Simulation summary

With PBEsol, we obtain for monoclinic Ca₂O₂BrCl₂ [C2/m] a mean atomic volume of 20.9 Å3/atom. With PET-OMat-S+D3(BJ) (machine-learned potential), we obtain for cubic NbFeAs [F4̄3m] an aggregate compressional wave velocity V_P of 6.567 km s⁻¹, a transverse sound velocity v_t of the polycrystalline aggregate of 3.702 km s⁻¹ and a θ_D from the mean sound velocity of 496.7 K. With r2SCAN, we obtain for monoclinic ordered BeSiAs₁.₅P₀.₅ [C2] a m_e* of 0.39 m0. With WC, we obtain for tetragonal ordered MoGe₀.₄Si₀.₆ [P4/mmm] an average DOS within approximately ±0.2 eV of the Fermi level of 0.982 states/eV per atom. With PBEsol, we obtain for PdPtAgGa [I4/mmm] an average DOS within approximately ±0.4 eV of the Fermi level of 0.269 states/eV per atom, a shear modulus (VRH average) of 55.43 GPa, a modulus of elasticity (Hill average) of 150.3 GPa, a highest Γ-point phonon frequency of the simulation cell of 228.9 cm-1, a mixing energy relative to Pt₂AgGa and Pd₂AgGa in the P4/mmm structure of -12.55 meV per atom and a Poisson's ratio from the Hill-averaged bulk and shear moduli of 0.356. Calculations on cubic Sr₂RuTlO₆ [Fm3̄m] with r2SCAN (remark: not the ground state) yield a largest local magnetic moment (spin contribution) of 1.794 Bohr magnetons. With PET-MAD-S 1.6 (machine-learned potential), we obtain for hexagonal Hf₂ZrNbN₄ [P6̄m2] a softest optical mode frequency at q = 0 (negative if unstable) of 91.23 cm-1. With PET-OMAD-S+D3(BJ) (machine-learned potential), we obtain for rhombohedral ordered Mg₀.₅Cd₀.₅Se [R3m] a mean atomic volume of 26.3 Å3/atom. Calculations on cubic TiTaMoAl [F4̄3m] with EAM (force field) yield an aggregate compressional wave velocity V_P of 4.774 km s⁻¹, a transverse sound velocity v_t of the polycrystalline aggregate of 2.227 km s⁻¹ and a θ_D from the mean sound velocity of 287.5 K. Calculations on tetragonal perovskite SrNbO₃ [I4/mcm] with HISS yield a mean atomic volume of 12.8 Å3/atom. Measurements on SrNbO3 (Pnma) find a volume of 13.07 Å³/atom (diffraction). Calculations on Zn4As2IBr [I-4] (+0.8% biaxial strain in the (100) plane) with PBEsol yield a softest optical mode frequency at q = 0 (negative if unstable) of 37.42 cm-1. Calculations on tetragonal YPt₃B [P4mm] with r2SCAN yield an average DOS within approximately ±0.2 eV of the Fermi level of 0.167 states/eV per atom, a free-carrier plasma energy averaged over all directions of 4.242 eV, a bare in-plane plasma frequency ω_p,ab of 4.083 eV, a Drude plasma frequency for light polarized along c of 4.543 eV, a product of resistivity and electron mean free path, averaged over directions of 23.25 10⁻¹⁶ Ω m² and a ρ_0λ within the basal plane of 25.45 10⁻¹⁶ Ω m².